First-principles data

Cd4Hg2SeTe5 [P3m1, No. 156] by Stillinger-Weber (force field) (remark: without LO-TO splitting) → ω_max(Γ) 232 cm⁻¹
Ga3SbN4 [P3m1, No. 156] by PET-MAD-S 1.6 (machine-learned potential) (remark: without LO-TO splitting) → ω_max(Γ) 680 cm⁻¹
Al2NP [P-4m2, No. 115] by PET-OMAD-S (machine-learned potential) (remark: without LO-TO splitting) → ω_max(Γ) 534 cm⁻¹
wurtzite AlN [P63mc], +1% uniaxial strain along [0001] by GGA-PBEsol (remark: without LO-TO splitting) → ω_max(Γ) 708 cm⁻¹ [lab value: AlN (F-43m): highest zone-centre phonon = 646 cm⁻¹ (film, infrared spectroscopic ellipsometry)]
ZrS2, isolated sheet by r²SCAN (remark: without LO-TO splitting) → ω_max(Γ) 347 cm⁻¹
Lu2GaScS6 [P-6m2, No. 187] by DFT-LDA (remark: without LO-TO splitting) → ω_max(Γ) 423 cm⁻¹
InGaSSe [P-3m1, No. 164], +2.4% biaxial strain in the (0001) plane by PET-MAD-S 1.6+D3(BJ) (machine-learned potential) (remark: without LO-TO splitting) → ω_max(Γ) 298 cm⁻¹
MgAg2 [Immm], -2.25% uniaxial strain along [001], other dimensions held by DFT-LDA (remark: without LO-TO splitting) → ω_max(Γ) 256 cm⁻¹
MgZn4S5 [R3m, No. 160], +3% biaxial strain in the (0001) plane, other dimensions held by GGA-PBE (remark: without LO-TO splitting) → ω_max(Γ) 357 cm⁻¹
AuBiCl4 [C2/m, No. 12] by PET-OMat-S+D3(BJ) (machine-learned potential) (remark: without LO-TO splitting) → ω_max(Γ) 241 cm⁻¹
Heusler ZrCu2Al [Fm-3m] by EAM (force field) (remark: without LO-TO splitting) → ω_max(Γ) 232 cm⁻¹
GeSSe, isolated sheet, +2% biaxial strain in its plane by r²SCAN (remark: without LO-TO splitting) → ω_max(Γ) 366 cm⁻¹
Ti2AgIn [P4mm, No. 99] by DFT-LDA (remark: without LO-TO splitting) → ω_max(Γ) 270 cm⁻¹
TaS2, isolated sheet, +4% biaxial strain in its plane by GGA-PBEsol (remark: without LO-TO splitting) → ω_max(Γ) 383 cm⁻¹
Fe2CuPtB4 [Pm] by MACE-MPA-0 (machine-learned potential) (remark: without LO-TO splitting) → ω_max(Γ) 680 cm⁻¹
PtSe2, isolated sheet by MS2 (remark: without LO-TO splitting) → ω_max(Γ) 237 cm⁻¹
tetragonal ZrOS, -3% uniaxial strain along [110], other dimensions held by PET-OMAD-S (machine-learned potential) (remark: without LO-TO splitting) → ω_max(Γ) 616 cm⁻¹
β-PtAl, +1.5% biaxial strain in the (001) plane by PET-OMAD-S (machine-learned potential) (remark: without LO-TO splitting) → ω_max(Γ) 237 cm⁻¹
TaMoSe4 [P-6m2, No. 187] by PBE+D3(BJ) (remark: without LO-TO splitting) → ω_max(Γ) 335 cm⁻¹
Hf2Li [I4/mmm, No. 139], on the lattice of Hf2Ag by DFT-LDA (remark: without LO-TO splitting) → ω_max(Γ) 389 cm⁻¹
hexagonal WN [P-6m2, No. 187], -1% biaxial strain in the (0001) plane by PET-MAD-S 1.6 (machine-learned potential) (remark: without LO-TO splitting) → ω_max(Γ) 455 cm⁻¹
Zn2HgSeTe2 [I-4m2, No. 119] by PET-OMAD-S (machine-learned potential) (remark: without LO-TO splitting) → ω_max(Γ) 191 cm⁻¹
Mn5FeSn2 [Amm2, No. 38] by PET-OMat-S (machine-learned potential) (remark: without LO-TO splitting) → ω_max(Γ) 271 cm⁻¹
CaH2 [Fm-3m], at 4.5 GPa by PET-OMat-S+D3(BJ) (machine-learned potential) (remark: without LO-TO splitting) → ω_max(Γ) 1058 cm⁻¹
MgCd2ZnO4 [Pmmm, No. 47] by MACE-MPA-0 (machine-learned potential) (remark: without LO-TO splitting) → ω_max(Γ) 507 cm⁻¹
KLaZr2O6 [P4/mmm, No. 123] by MACE-MPA-0 (machine-learned potential) (remark: without LO-TO splitting) → ω_max(Γ) 761 cm⁻¹
MgZnAsBr [R3m, No. 160] by MACE-MPA-0 (machine-learned potential) (remark: without LO-TO splitting) → ω_max(Γ) 340 cm⁻¹
SnCO4 [P321, No. 150] by GGA-PBEsol (remark: without LO-TO splitting) → ω_max(Γ) 1294 cm⁻¹
Sn2CdSeTe2 [P3m1, No. 156], on the lattice of Sn2GeSeTe2 by GGA-PBE (remark: without LO-TO splitting) → ω_max(Γ) 138 cm⁻¹
GaTe, isolated sheet, +2.4% biaxial strain in its plane by DFT-LDA (remark: without LO-TO splitting) → ω_max(Γ) 288 cm⁻¹
NiSi2 [Fm-3m, No. 225], at 8 GPa by PET-MAD-S 1.6 (machine-learned potential) (remark: without LO-TO splitting) → ω_max(Γ) 359 cm⁻¹
CoCu3 [Cmme, No. 67] by EAM (force field) (remark: without LO-TO splitting) → ω_max(Γ) 289 cm⁻¹